Simulation summary

According to MACE-MPA-0 (machine-learned potential), MnFe2Pt4Ni5 (Pmm2) has a volume of 13.1 Å3/atom. According to non-SCC DFTB (tight binding), β-cristobalite silicon(IV) oxide (I-42d) (+1.5% equibiaxial strain in (001)) has a volume of 14.4 Å3/atom. As measured, unstrained SiO2 (P3121) has a volume of 12.56 Å³/atom (diffraction).